Within PBEsol, Cs2MnS2 [Ibam] is found to have a volume per atom of 31.7 Å^3/atom. As measured, Cs2MnS2 (Ibam) has a volume of 33.54 Å³/atom (diffraction).

Within optB88-vdW, Hf2ZrSi3N8 [P1] (-1% biaxial strain in the (010) plane) is found to have a CBM effective mass of 1.13 m0.

Ti5SiN8 [R-3m] (at 10 GPa) was studied in PBEsol, where its calculated E_g equals 0.20 eV.

Ag2CuAl2 [Immm] (-0.5% (001) biaxial strain) was studied in PBE, where its calculated E_g equals 0.00 eV.